{"formula": "GeSSe", "case": "free-standing 2D crystal", "xc": "LDA", "remark": "doubtful", "work function [eV]": 5.96}
{"formula": "MnBi2Te4", "sg": "R-3m, no. 166", "xc": "optB88-vdW", "max. atomic spin moment ms [μ_B]": 4.427, "experimental value": "ordered moment = 4.04 μB (for Mn, 10 K, neutron powder diffraction)"}
{"formula": "InAl2GaS6", "sg": "R3, no. 146", "xc": "r²SCANh", "computed width of the largest electronic gap close to EF [eV]": 2.944, "computed gap between the highest occupied and lowest unoccupied levels [eV]": 2.944}
{"formula": "Al5Ga7C3", "sg": "P1, no. 1", "xc": "GGA-PBE", "average DOS within approximately ±0.4 eV of the Fermi level [states/eV per atom]": 0.261}
{"formula": "Ti2Pt2GeSi", "sg": "R3m, no. 160", "case": "(11-20)-oriented surface, d_slab = 8.3 Å", "xc": "r²SCANh", "remark": "doubtful: the step to a band edge, which was taken from another method's bands, may not hold here", "EA [eV]": 3.97}
{"formula": "TiSSe", "sg": "P3m1, no. 156", "case": "free-standing 2D crystal, 3-layer stack", "xc": "PBE+D3(BJ)", "energy of cleavage [J/m²]": 0.56}
{"formula": "Hf2SiGe3N8", "sg": "Cm, no. 8", "xc": "SevenNet-l3i5 (machine-learned potential)", "K0 [GPa]": 202}
{"formula": "rock-salt LaAs", "sg": "Fm-3m", "case": "(110) surface, 11.0 Å film", "xc": "r²SCAN", "work function [eV]": 3.32}